DFT results

Q: What does DFT (r2SCAN) give for Cd$_{7}$Se$_{5}$Te$_{2}$ (R-3m, No. 166) (remark: without LO-TO splitting)?
A: The highest Γ-point phonon frequency is 165 cm^-1.

Task: estimate the DFT (r2SCAN) result for SnMn (P6/mmm, No. 191).
Answer: a-axis length 5.380 Å, lattice constant c 4.540 Å, ρ 7.601 g cm⁻³ and avg. NN distance r$_{NN}$ 2.710 Å

Q: What does SevenNet-l3i5+D3(BJ) (machine-learned potential) give for CdHgSeTe (R3m)?
A: The lowest q = 0 optical phonon frequency ν$_{opt}$ (minus sign if imaginary) is 17.75 cm^-1.

Task: estimate the DFT (r2SCAN) result for Au$_{3}$Ni (P4/mmm, No. 123).
Answer: in-plane ρλ product 10.48 10⁻¹⁶ Ω m² and product of resistivity and electron mean free path along the c direction 10.16 10⁻¹⁶ Ω m²

Task: estimate the DFT (PBEsol) result for Pb$_{3}$ZrSr$_{4}$O$_{12}$ (P-1, No. 2) ((010) in-plane biaxial strain of +1.6%, no out-of-plane cell relaxation) (remark: without LO-TO splitting).
Answer: highest Γ-point phonon frequency 648 cm^-1

Task: estimate the MS2 result for Y2ZnGa (P4/mmm).
Answer: volume per atom 22.3 Å³/atom

Q: What does hybrid DFT (HSE06) give for SnInAg$_{2}$Sb$_{2}$ (R3m, No. 160) (remark: without LO-TO splitting)?
A: The highest Γ-point phonon frequency is 133 cm^-1.

Q: What does DFT (r2SCAN) give for CrPt2Ni2 (C2/m) (remark: not the ground state)?
A: The volume per atom is 13.2 Å³/atom.

Q: What does DFT (PBEsol) give for scheelite VLuO$_{4}$ (+1% equibiaxial strain in (110))?
A: The total energy per atom referenced to zero strain is 1.581 meV/atom and the average of the two in-plane principal stresses (tension taken as positive) is 2.272 GPa.

Measurements on unstrained Ir (Fm-3m) find a volume of 14.15 Å³/atom (diffraction).
Task: estimate the GFN1-xTB (tight binding) result for fcc Ir (Fm-3m, No. 225) (-0.8% equibiaxial strain in (111)).
Answer: volume per atom 15.1 Å³/atom

Task: estimate the RPA@r2SCAN result for Pt$_{2}$B (Fm-3m, No. 225).
Answer: formation energy -0.15 eV/atom

Q: What does DFT (PBEsol) give for In3AsSb2 (I-4m2)?
A: The volume per atom is 32.4 Å³/atom.

Task: estimate the DFT (PBEsol) result for CaSr$_{2}$SbBr$_{2}$Cl (P4/mmm, No. 123).
Answer: ε(0) 16.0

Task: estimate the MS-PBEl result for monoclinic AlLiO$_{8}$Se$_{2}$ (C2/m).
Answer: formation energy -1.29 eV/atom

Q: What does r2SCAN+D3(BJ) give for Sc$_{3}$Se$_{2}$P$_{2}$ (C2/m, No. 12)?
A: The formation energy is -1.59 eV/atom.

Q: What does DFT (PBEsol) give for PbSrNa$_{2}$I$_{6}$ (R3, No. 146) (remark: doubtful)?
A: The m$_{e}$* is 1.18 mₑ.

Q: What does TASK give for GaYSe$_{2}$ (R-3m, No. 166)?
A: The calculated min. direct gap is 2.421 eV.

Q: What does DFT (PBEsol) give for TiNb2Si2 (P4/mbm)?
A: The formation energy is -0.83 eV/atom.

Q: What does DFT (r2SCAN) give for WMoIrPt (Pmmm)?
A: The a-axis length is 3.854 Å, the b is 3.868 Å, the lattice constant c is 4.020 Å, the ρ is 18.48 g cm⁻³ and the avg. NN distance r$_{NN}$ is 2.730 Å.

Q: What does DFT (PBEsol) give for low-pressure Mg$_{3}$BN$_{3}$ (ε = +3% along [1-100], all other strain components zero) (remark: without LO-TO splitting)?
A: The highest Γ-point phonon frequency is 1792 cm^-1.

In the lab, unstrained SiO2 (α-quartz, P3221) shows a = 4.914, c = 5.405 Å. In the lab, unstrained SiO2 (β-quartz (low-temperature, trigonal), P3121) shows a density of 2.65 g/cm³ (298 K).
Q: What does DFT (r2SCAN) give for low quartz (SiO$_{2}$) ([0001] axis strained uniaxially by +1.5%)?
A: The a-axis length is 4.913 Å, the lattice constant c is 5.498 Å, the ρ is 2.604 g cm⁻³, the avg. NN distance r$_{NN}$ is 1.613 Å, the smallest first-neighbour distance of silicon is 1.613 Å and the first-shell Si bond distance (max.) is 1.617 Å.

Task: estimate the DFT (r2SCAN) result for Sn$_{2}$Pb$_{3}$S$_{3}$Se$_{2}$ (R3m, No. 160).
Answer: lowest q = 0 optical phonon frequency ν$_{opt}$ (minus sign if imaginary) -39.62 cm^-1

Q: What does rVV10 give for ordered GeS$_{1.25}$Se$_{0.75}$ (Pm, No. 6)?
A: The bulk modulus is 39 GPa.

Q: What does DFT (r2SCAN) give for Cs3RbK2Au3Cl3 (Cm)?
A: The ε(0) is 5.8.

Task: estimate the hybrid DFT (HSE06) result for Mg4NbPN6 (Cm).
Answer: calculated band-gap energy 3.56 eV

Task: estimate the DFT (r2SCAN) result for PtCoMoTa (Pmmm, No. 47).
Answer: formation energy -0.26 eV/atom

Q: What does rMS-RPBEl give for Ag3NbSe4 (P-43m)?
A: The m$_{e}$* is 1.25 mₑ.

Q: What does B3LYP give for MgPb$_{3}$Se$_{2}$Te$_{2}$ (R3m, No. 160)?
A: The calculated min. direct gap is 1.505 eV.

Q: What does DFT (PBEsol) give for ZnRhCa (Imma, No. 74)?
A: The volume per atom is 17.5 Å³/atom.

Q: What does rSCAN give for ZnCuBa$_{2}$Ge$_{2}$ (P-6m2, No. 187) (remark: doubtful: it includes the strain energy of another functional's geometry)?
A: The formation energy is -0.48 eV/atom.

Task: estimate the AM05 result for W2Al2S3O5 (P1).
Answer: density of electronic states g(E) within roughly 0.4 eV on either side of the Fermi level 0.339 states/eV per atom and excess enthalpy over a mechanical mixture of P21/c WAlO$_{4}$ and P21/c WAlS$_{4}$ 177.6 meV/atom

Task: estimate the DFT (PBEsol) result for BiCo$_{4}$Mn$_{4}$Sb$_{3}$ (P-43m, No. 215).
Answer: formation energy 0.01 eV/atom